formula	symmetry	system	functional	remark	result	experimental value
orthorhombic TiIrO4	#65	+1.5% [001] uniaxial strain, lateral dimensions fixed	LDA	-	D(E) averaged from about 0.2 eV below to about 0.2 eV above EF 0.358 states/eV per atom; E_strained − E_unstrained 4.038 meV/atom; σ (uniaxial, tension positive) 8.281 GPa	-
monoclinic HgZnGaSb2	#10	under an applied pressure of 8 GPa	PBE	-	lattice parameter along the a axis 4.083 angstrom; b-axis length 3.991 angstrom; cell length c 7.206 angstrom; mass density 8.429 g/cc; mean nearest-neighbour (NN) spacing 2.740 angstrom; shortest bond length from Ga to its first coordination sphere 2.855 angstrom	-
rhombohedral VNbCN	#160	-	PBE	-	D(E) averaged from about 0.2 eV below to about 0.2 eV above EF 0.435 states/eV per atom; average vF 4.470 10⁵ m/s	-
LuYAl2O6	R32	-	RPBE	doubtful: it includes the strain energy of another functional's geometry	formation energy from the elements -3.01 eV atom⁻¹	-
Zn3In2S6	P3m1	+1.2% biaxial strain in the (0001) plane	PBE+D3(BJ)	-	perpendicular strain ε⊥ along the (0001) normal -1.008 %	-
tetragonal PbZrO2Se	#99	biaxial ε∥ = -1%, (100) plane	LDA	-	direction-averaged hole mass mh (harmonic mean) 0.481 m₀; E_strained − E_unstrained 2.012 meV/atom; average in-plane normal stress (+ tensile, − compressive) -1.605 GPa	-
cubic aluminium fluoride	#221	-	r2SCAN+SOC	-	V/N 11.6 Å3/atom	AlF3 (R-3c): volume 10.92 Å³/atom (diffraction)
trigonal GaAlPAs	#156	biaxial ε∥ = +0.5%, (0001) plane	LDA	-	theoretical direct gap Eg,dir 1.107 eV	-